DFT results

formula	symmetry	system	theory	remark	result	lab value
AgCSO3F3	R-3	carriers: electrons	HSE06 with spin-orbit coupling where it matters, over all directions	-	electron band mass 1.20 m₀	-
RbK2TbV2O8	P-3m1, No. 164	(01-12)-oriented surface	r2SCAN	-	surface energy per unit area 0.54 J/m²	-
AgCuGeSe$_{3}$	Cc, No. 9	-	HSE06	-	total magnetic moment per atom 0.00 μB per atom	-
Ag$_{3}$VO$_{4}$ (silver vanadium oxide)	C2/c, No. 15	(1 1 $\bar{1}$) facet, atoms: as cut, against: SiC	band alignment (HSE06, as a correction to r²SCAN)	-	electron barrier height Φ$_{e}$ from cubic SiC calculated with HSE06 0.77 eV; valence-band discontinuity ΔE$_{v}$ seen by holes from cubic SiC (HSE06 hybrid functional) -0.64 eV; HSE06 barrier height min(Φ$_{e}$, Φ$_{h}$) from SiC (cubic) -0.64 eV	-
delta-AuSn(10$\bar{1}$2) surface	P6$_{3}$/mmc, No. 194	-	RPBE	-	E$_{vac}$ − E$_{F}$ 4.37 eV	-
Mg3MnNi8	R3m	-	r2SCAN	-	mass per unit volume 6.55 g/cm³; E$_{hull}$ (compound itself excluded from the hull) 24 meV atom⁻¹; cohesive energy 3.96 eV atom⁻¹; D(E$_{F}$) 0.74 per eV per atom	-
Ba4InSbO8	Cmmm	-	r2SCAN	-	V/N 16.6 Å³ per atom	-
InNb$_{3}$O$_{9}$ (indium niobium oxide)	P2$_{1}$, No. 4	-	the study of doping limits (r²SCAN, against HSE06's band edges)	-	n-type doping limit below the CBM 0.25 eV; VBM-referenced Fermi energy at the hole-doping limit 2.32 eV	-
intermetallic Mg$_{2}$Rh$_{3}$Bi	P$\bar{3}$m1, No. 164	-	r2SCAN	-	G 61 GPa; Young's modulus (Y) 160 GPa	-
Pr$_{6}$SiN$_{4}$	Cmcm, No. 63	-	r2SCAN	-	mass per unit volume 6.79 g/cm³; E$_{hull}$ (compound itself excluded from the hull) 9 meV atom⁻¹; D(E$_{F}$) 0.33 per eV per atom	-
TiNb$_{2}$N (titanium niobium nitride)	P4/nmm, No. 129	(1 1 0) facet	r2SCAN	-	surface energy per unit area 1.84 J/m²	-
In$_{2}$Mo$_{3}$O$_{12}$ (indium molybdenum oxide)	Pbcn, No. 60	sodium interstitial	r2SCAN	-	relaxation volume Ω$_{rel}$ of an interstitial sodium atom -41.7 Å^3; change in total cell magnetisation on addition of one sodium atom 1 Bohr magnetons	-
Ag$_{2}$ZnIn$_{2}$S$_{5}$ (silver zinc indium sulfide)	Cm, No. 8	substitutional sodium impurity at the zinc site	the study of a defect in HSE06 (in r²SCAN's lattice)	-	defect acceptor ionization energy E$_{A}$ − E$_{V}$ calculated with HSE06 0.36 eV; HSE06 trap depth of the deepest defect level, relative to the nearest band edge 0.36 eV	-
LuVO$_{4}$ (lutetium vanadium oxide)	C2/m, No. 12	-	HSE06	-	calculated energy gap 4.82 eV	LuVO4 (I41/amd): band gap 3.76 eV (optical absorption)
Mg5Pt10Si16	F-43m	-	r2SCAN	-	E$_{form}$ -0.62 eV atom⁻¹	-
PrNi2Ga3	Cmcm	-	r2SCAN	4f moments left out	total magnetic moment per atom 0.00 μB per atom	-
SrFe$_{2}$O$_{6}$ (strontium iron oxide)	P$\bar{3}$1m, No. 162	-	r2SCAN	-	total magnetic moment per atom 0.00 μB per atom	-
GaAlN2	Pna21	-	r²SCAN+rVV10	no self-trapped carrier was found	hole self-trapping energy 0.00 eV	-
Lu$_{7}$BiTa$_{8}$O$_{32}$ (lutetium bismuth tantalum oxide)	C2, No. 5	-	r²SCANh	-	mass per unit volume 9.76 g/cm³; E$_{hull}$ (compound itself excluded from the hull) 7 meV atom⁻¹	-
cubic SrF$_{2}$	Fm$\bar{3}$m, No. 225	without spin polarization	r2SCAN	-	V/N 16.2 Å³ per atom	SrF2 (Fm-3m): volume 15.54 Å³/atom (diffraction)
intermetallic La$_{6}$Rh$_{3}$Au(1 0 $\bar{1}$) surface	P2$_{1}$/m, No. 11	-	r2SCAN	-	surface energy per unit area 0.64 J/m²	-
Na$_{2}$Ni$_{2}$B$_{12}$O$_{21}$	C2/c, No. 15	-	r2SCAN	-	G 45 GPa; Young's modulus (Y) 109 GPa	-
GaGe$_{6}$Te$_{8}$	R$\bar{3}$, No. 148	-	r²SCAN+rVV10	-	mass per unit volume 5.72 g/cm³; E$_{hull}$ (compound itself excluded from the hull) 123 meV atom⁻¹; cohesive energy 3.16 eV atom⁻¹; D(E$_{F}$) 0.50 per eV per atom	-
intermetallic Tb$_{2}$Ni$_{2}$Al	Immm, No. 71	-	r2SCAN	-	E$_{form}$ -0.54 eV atom⁻¹	-
Te$_{2}$SO$_{7}$	Pmn2$_{1}$, No. 31	-	HSE06+D3	-	calculated energy gap 5.02 eV	-
perovskite CaHfO$_{3}$	-	-	an estimate of Ce³⁺'s light (PBEsol ΔSCF and a learned potential's force constants, scaled to measurement)	-	estimated E$_{em}$ (Ce³⁺, 5d→4f) 2.98 eV	-
rock-salt ThN	Fm-3m	neutral N vacancy	r2SCAN	-	net magnetic moment of the vacancy supercell relative to the pristine supercell 0.00 Bohr magnetons	-
intermetallic Ho$_{2}$Tl$_{3}$	P4/m, No. 83	-	r2SCAN	-	G 31 GPa; Young's modulus (Y) 79 GPa	-
Sc$_{2}$In$_{4}$O$_{9}$ (scandium indium oxide)	P$\bar{3}$c1, No. 165	-	PBEsol	-	mass per unit volume 6.21 g/cm³; E$_{hull}$ (compound itself excluded from the hull) 48 meV atom⁻¹	-
ThGe$_{2}$ (thorium germanide)	Cmmm, No. 65	-	PBEsol	-	mass per unit volume 9.20 g/cm³; E$_{hull}$ (compound itself excluded from the hull) -22 meV atom⁻¹; D(E$_{F}$) 0.36 per eV per atom	ThGe2 (phase not stated): density 8.64 g/cm³ (theoretical)
HfTaC$_{2}$ (hafnium tantalum carbide)	R$\bar{3}$m, No. 166	-	r2SCAN	-	V/N 11.7 Å³ per atom	-
Tm$_{3}$N$_{2}$ (thulium nitride)	R$\bar{3}$m, No. 166	-	r²SCAN+D4	4f levels left out	calculated energy gap 0.00 eV	-